DFT results

With GGA-PBE, we obtain for ScHg2SbO6 [Fm-3m] an average volume per atom of 13.3 Å^3/atom. In the lab, unstrained In2S3 (β, I41/amd) shows a smallest direct gap of 2.03 eV (300 K, optical). With GW (G0W0@LDA), we obtain for γ-In2S3 [P-3m1] (+2% biaxial strain in the (0001) plane, other dimensions held) a calculated minimum direct band gap of 1.758 eV. With GGA-PBE, we obtain for ZrMoN2 [P-6m2] an average volume per atom of 11.2 Å^3/atom. Calculations on calcium magnesium silver nitride (CaMgAgN) [F4̄3m, no. 216] with PET-OMat-S (machine-learned potential) (remark: without LO-TO splitting) yield a highest optical phonon frequency at Γ of 225 cm^-1. With GGA-PBEsol, we obtain for Na5Cl4Br [R-3m] an a-axis lattice constant of 4.005 angstrom, a lattice parameter c of 49.06 angstrom, a crystal density of 2.461 g/cm3 and a mean nearest-neighbour (NN) spacing of 2.822 angstrom. Calculations on gamma-MoC [P-6m2] (at 9 GPa) with PET-OMat-S (machine-learned potential) yield a wavenumber of the lowest-lying optical phonon at the Brillouin zone centre (negative if imaginary) of 577.8 cm^-1. Calculations on Co3Sn2 [R-3m] (+3% biaxial strain in the (0001) plane) with GGA-PBEsol yield a DOS within ~0.2 eV of E_F of 1.204 states/eV per atom, a spin polarization ratio near the Fermi energy of -44.11 %, a maximum local spin moment of 0.479 μB, a strain-induced change in total energy of 24.43 meV atom⁻¹ and an average in-plane normal stress (+ tensile, − compressive) of 8.308 GPa. With MACE-MPA-0 (machine-learned potential), we obtain for Sc5Al3N8 [Pm] (Pm order with 33% unlike pairs) a heat of formation of -1.62 eV atom⁻¹. With PET-OMAD-S (machine-learned potential), we obtain for the Nb-Mo-Ir-Pt compound Nb₂Mo₄IrPt [Pm, no. 6] (-0.8% strain applied along the [010] axis) a strain-induced change in total energy of 1.154 meV atom⁻¹ and a stress along the uniaxial loading direction (positive for tension) of -2.913 GPa. Experimentally, unstrained CoTi (Pm-3m) has a bulk modulus of 154 GPa. With GGA-PBE, we obtain for CoTi [Pm-3m] (on the lattice of CoFe) a bulk modulus B_0 of 279 GPa. Calculations on TiSiO4 [F-43m] (+3.6% shear strain between [110] and [001]) with rigid-ion Morse (force field) (remark: without LO-TO splitting) yield a highest optical phonon frequency at Γ of 1060 cm^-1. Calculations on a sheet of Hf3TiSSe7 with GGA-PBEsol yield an a-axis lattice constant of 3.663 angstrom, a unit-cell parameter b of 12.63 angstrom, a mean nearest-neighbour (NN) spacing of 2.580 angstrom, a thickness d from the bottommost to the topmost atom of 3.249 angstrom, a minimum distance from Hf to its nearest neighbors of 2.516 angstrom and a longest Hf–neighbour distance in the first coordination sphere of 2.674 angstrom. Calculations on SnSi₇C₈ [P3m1, no. 156] (ε_biax = -0.8% in the (0001) plane) with GFN1-xTB (tight binding) yield a calculated band gap E_g of 1.77 eV. With PBE+D3(BJ), we obtain for Al₄Te₂SeS [P3m1, no. 156] (under an applied pressure of 2 GPa) a volumetric strain of -5.613 %. In the lab, unstrained PbSe (Fm-3m) shows a band gap of 0.28 eV (300 K, direct). Calculations on rocksalt lead selenide [Fm3̄m, no. 225] (ε_biax = -0.5% in the (111) plane) with DFT-LDA yield a calculated band gap E_g of 0.00 eV. Calculations on a sheet of Mo2ReS5Se with GGA-PBE yield an a-axis lattice constant of 3.287 angstrom, a unit-cell parameter b of 16.70 angstrom, a mean nearest-neighbour (NN) spacing of 2.411 angstrom, a thickness d from the bottommost to the topmost atom of 3.249 angstrom, a minimum distance from Se to its nearest neighbors of 2.546 angstrom and a longest Se–neighbour distance in the first coordination sphere of 2.549 angstrom.